DFT results

| crystal | space group | case | method | remark | result | measured |
|---|---|---|---|---|---|---|
| orthorhombic F (fluorine) | Cmce, No. 64 | - | rev-vdW-DF2 | - | volume 14.8 Å³/atom | - |
| pseudobrookite-type aluminum titanate | - | - | HSE06 | - | calculated band gap 4.71 eV | - |
| tetragonal Cu₁₂NbTi₂ | I4/m, No. 87 | at p = 5 GPa | PBEsol | - | volume 12.0 Å³/atom | - |
| tetragonal NiPt₅Zn₄ | P4/mmm, No. 123 | - | PET-OMat-S (machine-learned potential) | - | elastic constant C44 79.77 GPa; Poisson's ratio (Hill average) 0.346; longitudinal speed of sound in a polycrystal 4.161 km/s; transverse speed of sound in a polycrystal 2.018 km/s; elastic Debye temperature 277.8 K | - |
| Ta5Co4Mo | P4/mmm | - | r2SCAN | - | bulk modulus 238 GPa | - |
| tetragonal AlNbTi₂ | P4/mmm, No. 123 | - | MACE-MPA-0 (machine-learned potential) | - | lowest optical phonon at the zone centre (negative if imaginary) 166.9 cm⁻¹ | - |
| C5H8NO3PS | P21/c | at 1.5 GPa | rVV10 | - | calculated smallest direct gap 2.356 eV | - |
| monoclinic Al₅Cu₂NiRh₂ | Cm, No. 8 | - | r2SCAN | - | volume 14.0 Å³/atom | - |
| cubic Ba₂O₆RuSr | Fm3̄m, No. 225 | - | PET-OMat-S (machine-learned potential) | - | volume 16.1 Å³/atom | - |
| monoclinic AuS₂Sr | C2/m, No. 12 | - | r2SCAN | doubtful | hole mass (harmonic mean over directions) 0.839 m_e | - |
| tetragonal CoGeTa | P4₂22, No. 93 | - | MACE-MPA-0 (machine-learned potential) | - | transverse speed of sound in a polycrystal 2.213 km/s; elastic Debye temperature 293.3 K | - |
| KPbBr3 | Pnma | - | PBEsol | - | electron effective mass 0.61 m_e | - |
| Nb2TaSiGe5 | C2 | - | PBEsol | - | elastic Debye temperature 486.2 K | - |
| rhombohedral Mo₂S₃Se | R3m, No. 160 | - | rVV10 | - | formation energy -0.87 eV/atom | - |
| NbW3S3Se5 | P3m1 | -2% biaxial strain in the (0001) plane | HSE06+D3(BJ) | - | density of states within about 0.4 eV of the Fermi level 0.221 states/eV per atom | - |
| monoclinic AlIn₄Sb₅ | Cm, No. 8 | - | PET-OMat-S (machine-learned potential) | - | lowest optical phonon at the zone centre (negative if imaginary) 33.35 cm⁻¹ | - |
| rhombohedral Co₂Ni₂RuSi₁₀ | R3m, No. 160 | at p = 3 GPa | PET-MAD-S 1.6 (machine-learned potential) | - | volume 12.9 Å³/atom | - |
| HSbS2 | C2/m | - | rev-vdW-DF2 | - | median energy of the optical transitions 3.813 eV | - |
| hexagonal Al₃InS₄ | P6₃mc, No. 186 | - | B1WC | - | calculated smallest direct gap 3.115 eV; median energy of the optical transitions 6.692 eV | - |
| ScVO3 | Pnma | +0.5% uniaxial strain along [010] | Hartree-Fock | - | largest spin moment on one atom 1.712 μB | - |
| cubic CdCsF₆NiRb | F4̄3m, No. 216 | spins antiparallel between neighbouring (111) planes | HISS | doubtful: it includes the strain energy of another functional's geometry | energy relative to the ferromagnetic start -0.83 meV per Ni atom | - |
| orthorhombic IrMo₄RuTaW | Pmm2, No. 25 | - | HSE06 | - | density of states within about 0.2 eV of the Fermi level 0.729 states/eV per atom | - |
| tetragonal Ag₃Ti | I4/mmm, No. 139 | - | HSE06 | - | volume 17.5 Å³/atom | - |
| monoclinic AgCd₂Cu₃Se₄Si₂Te₄ | C2, No. 5 | - | PBEsol | - | formation energy -0.22 eV/atom | - |
| orthorhombic C₂Cl₄N₃P | Cmcm, No. 63 | under biaxial strain of +1% in the (001) plane, other dimensions fixed | HSE06+D3 | - | calculated smallest direct gap 5.004 eV; hole mass (harmonic mean over directions) 1.992 m_e | - |
| trigonal CoMn₂Ni₅ | P3m1, No. 156 | - | SevenNet-l3i5 (machine-learned potential) | - | elastic constant C44 82.60 GPa; Poisson's ratio (Hill average) 0.349; longitudinal speed of sound in a polycrystal 6.743 km/s; transverse speed of sound in a polycrystal 3.249 km/s; elastic Debye temperature 495.4 K | - |
| tetragonal Co₂FeSn | P4/mmm, No. 123 | -1.6% (001) biaxial strain | PBEsol | - | magnetic moment 1.25 μB/atom | Co2FeSn (Fm-3m): saturation moment per atom 1.295 μB (film, 5 K, magnetometry) |
| hexagonal AlGaPt₂Zr₂ | P6̄m2, No. 187 | - | SG4 | - | volume 16.8 Å³/atom | - |
| zircon-type lanthanum vanadate | - | -2% strain applied along the [100] axis | SOGGA | doubtful | hole mass (harmonic mean over directions) 1.399 m_e | - |
| tetragonal Ba₃Bi₂Se₇ | I4/mmm, No. 139 | - | MACE-MPA-0 (machine-learned potential) | - | formation energy -1.04 eV/atom | - |
| rhombohedral NbRu₃Si₂V | R3m, No. 160 | - | TPSS | doubtful: it includes the strain energy of another functional's geometry | formation energy -0.53 eV/atom | - |
| monoclinic C₃Ti₂V₂ | C2/m, No. 12 | -1.5% (001) biaxial strain | r2SCAN | - | lattice constant a 9.922 Å; lattice constant b 2.979 Å; lattice constant c 5.157 Å; density 5.241 g/cm³; mean distance to the nearest neighbour 2.030 Å; shortest distance from C to its first shell of neighbours 1.990 Å | - |